DFT results

When WMoP2Sb2 (Cm) (+1.2% biaxial strain in the (001) plane) is calculated with SCAN, the near-Fermi-level density of states (DOS, window half-width ≈ 0.2 eV) is 0.198 states/eV per atom.
In experiments on unstrained ZrB12 (Fm-3m), the band gap is 0 eV (a metal, no gap). When ZrB12 (Fm-3m) (+2.4% biaxial strain in the (111) plane) is calculated with OFR2, the calculated electronic band gap is 0.00 eV.
We ran r²SCAN-L on TaMo3Se6Te2 (Cm) (remark: doubtful: it includes the strain energy of another functional's geometry) and found that its formation energy from the elements is -0.62 eV per atom.
We ran PBEsol on Ta8NiC4S8 (R-3m) (-0.5% biaxial strain in the (0001) plane) and found that its near-Fermi-level density of states (DOS, window half-width ≈ 0.4 eV) is 0.341 states/eV per atom, its spin polarization near EF is -5.45 %, its maximum local spin moment is 0.383 μ_B, its energy difference ΔE with respect to the unstrained lattice is 0.754 meV/atom and its direction-averaged in-plane stress σip (positive for tension) is -1.216 GPa.
We ran HSE06 on Ca2GeF8 (C2/m) (on the lattice of Sr2GeF8) and found that its calculated electronic band gap is 7.45 eV.
When Ag2FeCuBi2O8 (P-4) is calculated with PET-OMat-S (machine-learned potential) (remark: without LO-TO splitting), the highest-frequency Γ mode without LO–TO splitting is 584 cm-1.
When Ba5Hf4O13 (I4/mmm) (+1% uniaxial strain along [001]) is calculated with HSE06, the calculated minimum direct band gap is 5.354 eV.
We ran r2SCAN on PdAu6 (R-3m) and found that its unit cell dimension a is 4.602 Å, its cell length c is 19.76 Å, its crystal density is 17.71 g/cc and its mean NN distance is 2.796 Å.